Calculations on cubic PbHfO₃ with GGA-PBE yield a V/N of 14.3 Å^3/atom. As measured, PbHfO3 (Pbam) has a volume of 13.97 Å³/atom (diffraction).

With SCAN, we obtain for Cd7SeSTe5 (Cm) (on the lattice of Hg7SeSTe5) an effective mass of electrons of 0.08 m₀.

Calculations on Mo₂PtAg (No. 25) with EAM (force field) (remark: without LO-TO splitting) yield a top zone-centre optical mode of 198 1/cm.

With GGA-PBEsol, we obtain for CrW3C2N2 (Fmm2) a K0 of 391 GPa.

Calculations on Sb₂CuSn (No. 225) with MACE-MPA-0 (machine-learned potential) (remark: without LO-TO splitting) yield a top zone-centre optical mode of 93 1/cm.

Calculations on InGaN2 (R-3m) (at 4 GPa) with MACE-MPA-0 (machine-learned potential) yield a lowest zone-centre optic mode frequency (negative when imaginary) of 113.4 1/cm.

With rigid-ion Morse (force field), we obtain for SnSiO₄ (No. 65) (biaxially strained by -0.5% in the (001) plane) a strain energy of 0.782 meV/atom and a half-trace of the in-plane stress tensor (compression negative) of -2.495 GPa.

With GGA-PBEsol, we obtain for LuBa₂Cu₃O₆ (No. 123) (-2.4% (001) biaxial strain, out-of-plane dimension fixed) (remark: doubtful: the average over energy may be far from the value at the Fermi level itself, and can even change the other way) an electronic DOS in a window of about ±0.4 eV centered on the Fermi energy of 0.262 states/eV per atom.

With PET-OMAD-S (machine-learned potential), we obtain for Sc₄InAlN₆ (No. 8) (shear strain of +5.4% between the [100] and [010] directions) a strain energy of 10.89 meV/atom and a shear component of the stress tensor of 5.958 GPa.

Calculations on CoNiAl2 (P4/mmm) with BLYP yield an electronic DOS in a window of about ±0.2 eV centered on the Fermi energy of 0.510 states/eV per atom, a mean Fermi speed of 4.512 10⁵ m/s, a spin polarization near EF of 13.43 % and a largest local spin magnetic moment μ_spin of 0.447 Bohr magnetons.

With PET-MAD-S 1.6 (machine-learned potential), we obtain for Sc₂CS (No. 160) (lattice fixed to that of In₂CS) (remark: without LO-TO splitting) a top zone-centre optical mode of 644 1/cm.

Calculations on L12 LaPd₃ (No. 221) (biaxially strained by -2% in the (001) plane) with GGA-PBE yield a V/N of 18.6 Å^3/atom. Measurements on unstrained LaPd3 (Pm-3m) find a volume of 18.89 Å³/atom (diffraction).